DFT (PBEsol) run on Mg3CdO4 (P3m1, No. 156) (remark: without LO-TO splitting) finished: ω_max(Γ) = 640 1/cm
DFT (PBEsol) run on Sc2AuO2 (I4/mmm, No. 139) (remark: without LO-TO splitting) finished: ω_max(Γ) = 593 1/cm
rVV10 run on Sn3S2Se4 (P-3m1) (remark: without LO-TO splitting) finished: ω_max(Γ) = 300 1/cm
PET-MAD-S 1.6 (machine-learned potential) run on NbCuZn (P-6m2), on the lattice of NbIrZn (remark: without LO-TO splitting) finished: ω_max(Γ) = 216 1/cm
MACE-MPA-0+D3(BJ) (machine-learned potential) run on Ba3NiO4 (R-3c, No. 167), [11-20] axis strained by +2.4%, remaining dimensions unchanged (remark: without LO-TO splitting) finished: ω_max(Γ) = 458 1/cm
hybrid DFT (HSE06) run on GeSi3C3Sn (R3m) (remark: without LO-TO splitting) finished: ω_max(Γ) = 835 1/cm
rVV10 run on beta-PbO (Pbcm), -0.5% biaxial strain in the (100) plane (remark: without LO-TO splitting) finished: ω_max(Γ) = 391 1/cm
DFT (PBEsol) run on BaTi2N3 (Immm) (remark: without LO-TO splitting) finished: ω_max(Γ) = 575 1/cm
PET-OMat-S (machine-learned potential) run on Pb3SnSeTe3 (P4/mmm, No. 123), biaxially strained by +1% in the (001) plane (remark: without LO-TO splitting) finished: ω_max(Γ) = 118 1/cm
DFT (PBEsol) run on InGa5BN7 (R3m, No. 160) (remark: without LO-TO splitting) finished: ω_max(Γ) = 1112 1/cm
r²SCAN+D3(BJ) run on Sn2PtS3Se3 (P3m1), +2.4% uniaxial strain along [0001], other dimensions held (remark: without LO-TO splitting) finished: ω_max(Γ) = 337 1/cm
DFT (r2SCAN) run on niobium diboride (R-3m, No. 166) (remark: without LO-TO splitting) finished: ω_max(Γ) = 669 1/cm
PET-OMAD-S (machine-learned potential) run on Cd3Sn3S2Se4 (P-3m1, No. 164), cell parameters taken from Pb3Sn3S2Se4 (remark: without LO-TO splitting) finished: ω_max(Γ) = 181 1/cm
SevenNet-0 (machine-learned potential) run on Sc4ZrC4 (I4/m, No. 87) (remark: without LO-TO splitting) finished: ω_max(Γ) = 622 1/cm
DFT (r2SCAN) run on NaTlS (P3m1) (remark: without LO-TO splitting) finished: ω_max(Γ) = 212 1/cm
GFN1-xTB (tight binding) run on Pb4SSe2Te (P4/mmm) (remark: without LO-TO splitting) finished: ω_max(Γ) = 243 1/cm
PET-OMat-S (machine-learned potential) run on Be2ZnSe2Te (I-4m2) (remark: without LO-TO splitting) finished: ω_max(Γ) = 534 1/cm
DFT (PBEsol) run on TaNb3VN5 (P3m1) (remark: without LO-TO splitting) finished: ω_max(Γ) = 632 1/cm
DFT (r2SCAN) run on MnZnGa (P4/nmm) (remark: without LO-TO splitting) finished: ω_max(Γ) = 251 1/cm
DFT (PBEsol) run on TiPdGe (P-62m), +3.6% biaxial strain in the (0001) plane, other dimensions held (remark: without LO-TO splitting) finished: ω_max(Γ) = 228 1/cm
DFT (PBEsol) run on hexagonal La2O3 (P-3m1), +3% uniaxial strain along [11-20], other dimensions held (remark: without LO-TO splitting) finished: ω_max(Γ) = 429 1/cm [measured: unstrained La2O3 (P-3m1): highest zone-centre phonon = 408 cm⁻¹ (single crystal, Raman spectroscopy)]
PET-OMat-S (machine-learned potential) run on InSnSb (F-43m, No. 216) (remark: without LO-TO splitting) finished: ω_max(Γ) = 97 1/cm
PET-OMat-S (machine-learned potential) run on Sr2ZnSi3 (Cm) (remark: without LO-TO splitting) finished: ω_max(Γ) = 319 1/cm
DFT (r2SCAN) run on InYTe2 (R3m), on the lattice of InBiTe2 (remark: without LO-TO splitting) finished: ω_max(Γ) = 169 1/cm